Simulation summary

DFT-PBEsol predicts that Ta2Ti3C2N3 in P3m1 (on the lattice of Ta2Mo3C2N3) has a DOS near E_F (about ±0.2 eV) of 0.676 states/eV per atom, a spin polarization ratio near the Fermi energy of 3.51 % and a highest spin magnetic moment among all atomic sites of 0.336 μB.

DFT-HSE06 predicts that PdCu4Sb (palladium copper antimonide) in F-43m (shear strain of +1.12% between the [001] and [110] directions) has a DOS near E_F (about ±0.2 eV) of 0.349 states/eV per atom, an E(ε) − E(0) of 0.270 meV per atom and a shearing stress (τ) of 0.548 GPa.

DFT-PBEsol predicts that Co3Si in P63/mmc (+1% biaxial strain in the (10-10) plane) has a DOS near E_F (about ±0.2 eV) of 1.140 states/eV per atom, an E(ε) − E(0) of 3.314 meV per atom and a direction-averaged in-plane stress σ_ip (positive for tension) of 5.122 GPa.

DFT-PBEsol gives CuGePS in R3m a DOS near E_F (about ±0.2 eV) of 0.084 states/eV per atom, a Hill shear modulus of 40.97 GPa, a Hill-averaged Young's modulus of 106.5 GPa, an elastic modulus C11 of 142.7 GPa, an elastic modulus C12 of 66.88 GPa and an elastic modulus C13 of 49.78 GPa.

DFT-HSE06 predicts that Ir4Cd4AlB (iridium cadmium aluminum boride) in C2/m has a DOS near E_F (about ±0.2 eV) of 0.286 states/eV per atom.

HSE12s+SOC gives LaZn2GaGe (lanthanum zinc gallium germanide) in Imm2 a DOS near E_F (about ±0.2 eV) of 0.223 states/eV per atom.

OFR2 gives Y3TiO in Pm-3m a DOS near E_F (about ±0.2 eV) of 1.096 states/eV per atom, a spin polarization ratio near the Fermi energy of -1.62 % and a highest spin magnetic moment among all atomic sites of 1.178 μB.

LAK gives TaCu2Al intermetallic in P4/mmm a DOS near E_F (about ±0.2 eV) of 0.649 states/eV per atom and an average v_F of 3.712 10⁵ m/s.

DFT (LDA) gives Mo2Ni intermetallic in I4/mcm a DOS near E_F (about ±0.2 eV) of 1.052 states/eV per atom.

rev-vdW-DF2 gives Zr2AgZn in P4/mmm a DOS near E_F (about ±0.2 eV) of 0.980 states/eV per atom and an average v_F of 3.422 10⁵ m/s.

DFT-r2SCAN gives V2CuSi (vanadium copper silicide) in P4/mmm (at the lattice parameters of V2CuAl) a DOS near E_F (about ±0.2 eV) of 0.507 states/eV per atom, a Drude ħω_p (rms average over x, y and z) of 4.723 eV, an intraband plasma frequency ω_p (E ∥ ab) of 5.081 eV, a ħω_p,c of 3.910 eV, a direction-averaged ρλ of 11.40 10⁻¹⁶ Ω m² and a basal-plane ρλ of 10.03 10⁻¹⁶ Ω m².

DFT-HSE06 gives TaCu in Cmcm (on the lattice of TaIr) a DOS near E_F (about ±0.2 eV) of 0.781 states/eV per atom and an average v_F of 2.880 10⁵ m/s.

DFT-r2SCAN gives PdPt2Sb2 (palladium platinum antimonide) in R-3m (uniaxial [1-100] strain of +2%) a DOS near E_F (about ±0.2 eV) of 0.356 states/eV per atom, an E(ε) − E(0) of 1.637 meV per atom and an applied uniaxial stress (σ > 0 for tension) of 1.313 GPa.

LAK predicts that Ta3Mo intermetallic in Fm-3m has a DOS near E_F (about ±0.2 eV) of 1.107 states/eV per atom and an average v_F of 5.706 10⁵ m/s.

DFT-HSE06 predicts that HfGe (hafnium germanide) in Pnma has a DOS near E_F (about ±0.2 eV) of 0.163 states/eV per atom.

vdW-DF2 predicts that Ca2IrNi in R3m has a DOS near E_F (about ±0.2 eV) of 1.213 states/eV per atom, an average v_F of 1.924 10⁵ m/s and a highest spin magnetic moment among all atomic sites of 0.000 μB.

rev-vdW-DF2 predicts that ZrAu5Sb (zirconium gold antimonide) in P4/mmm has a DOS near E_F (about ±0.2 eV) of 0.542 states/eV per atom.

rev-vdW-DF2 gives Ba2CuAg intermetallic in R3m a DOS near E_F (about ±0.2 eV) of 0.655 states/eV per atom and an average v_F of 3.813 10⁵ m/s.

TM gives HfTaAg intermetallic in P4/nmm a DOS near E_F (about ±0.2 eV) of 0.846 states/eV per atom.

DFT (LDA) gives NbWS4 in P2/m a DOS near E_F (about ±0.2 eV) of 0.539 states/eV per atom.

r2SCAN+rVV10 predicts that cubic perovskite FeSrO3 (+1.5% (110) biaxial strain) has a DOS near E_F (about ±0.2 eV) of 0.155 states/eV per atom, a spin polarization ratio near the Fermi energy of 26.38 % and a highest spin magnetic moment among all atomic sites of 3.404 μB. Experimentally, unstrained FeSrO3 (cubic perovskite, Pm-3m) has an ordered moment of 2.96 μB (single crystal, for Fe, 2 K, single-crystal neutron diffraction).

DFT-r2SCAN gives ZrAg2Ga intermetallic in I4/mmm a DOS near E_F (about ±0.2 eV) of 0.498 states/eV per atom, an average v_F of 4.721 10⁵ m/s, a Drude ħω_p (rms average over x, y and z) of 4.240 eV, an intraband plasma frequency ω_p (E ∥ ab) of 4.042 eV, a ħω_p,c of 4.610 eV and a direction-averaged ρλ of 14.02 10⁻¹⁶ Ω m².

SCAN+rVV10 predicts that LaOsH6 (lanthanum osmium hydride) in R-3m has a DOS near E_F (about ±0.2 eV) of 0.155 states/eV per atom, a spin polarization ratio near the Fermi energy of -81.14 % and a highest spin magnetic moment among all atomic sites of 0.882 μB.

DFT-PBEsol gives W2Mo2Al3Pt intermetallic in Cmm2 (at the lattice parameters of W2Mo2Ir3Pt) a DOS near E_F (about ±0.2 eV) of 0.591 states/eV per atom.